rev-vdW-DF2 predicts that the (100) surface of Cd4HgTe5 (I-4m2) (6.9 Å film) has a calculated direct band gap of 1.333 eV. Experimentally, bulk Cd4HgTe5 (alloy, F-43m) has a band gap of 1.05 eV (300 K, optical transmission).
HISS gives INaNiO6 (P312, No. 149) a calculated direct band gap of 4.124 eV.
sX-LDA predicts that OsAl2 (I4/mmm) has a calculated direct band gap of 1.252 eV.
LDA gives the (110) surface of CdPo (F-43m) (11.8 Å film) a calculated direct band gap of 0.565 eV.
sX-LDA predicts that the (10-10) facet of F6SnZn (R-3, No. 148) (7.6 Å film) has a calculated direct band gap of 4.331 eV.
HSE06 gives the (110) facet of vacancy-ordered double perovskite Br6PdRb2 (3.6 Å film) a calculated direct band gap of 2.235 eV.
sX-LDA gives the (001) surface of Rb2CdF4 (I4/mmm) (13.8 Å film) a calculated direct band gap of 6.772 eV.
HSE06 gives the (11-20) facet of OZn (R3m, No. 160) (9.7 Å film) a calculated direct band gap of 2.831 eV. Experiment gives bulk OZn (P63mc) a band gap of 3.37 eV (300 K).
HSE06 gives the (110) surface of CsSnS3 (P-1) (10.8 Å film) a calculated direct band gap of 3.075 eV. Experimentally, bulk CsSnS3 (triclinic, P-1) has a band gap of 2.44 eV.
r2SCAN predicts that the (110) surface of CdZnS2 (Pmc21) (6.8 Å film) has a calculated direct band gap of 2.354 eV.
HSE06+D3(BJ) predicts that a 2D form of Au2BrI (P42cm, No. 101) (2 layers) has a calculated direct band gap of 2.375 eV.
HISS predicts that the (010) facet of orthorhombic BiO4V (17.8 Å film) has a calculated direct band gap of 4.484 eV.
LDA gives AlSb (P42/mnm, No. 136) a calculated direct band gap of 0.951 eV. In experiments on AlSb (zincblende, F-43m), the smallest direct gap is 2.3 eV (0 K, at zone centre).
HSE12 gives the (010) facet of AsBa2GeN (P21/m, No. 11) (10.4 Å film) a calculated direct band gap of 0.887 eV.
HSE12 gives the (010) surface of KCl2 (C2/m) (10.8 Å film) a calculated direct band gap of 3.854 eV.
LDA predicts that a 2D form of Cl2O2W (Cc, No. 9) (1 layer) has a calculated direct band gap of 2.051 eV. When bulk Cl2O2W (Cc) is measured, the band gap is 2.8 eV (UV-vis diffuse reflectance).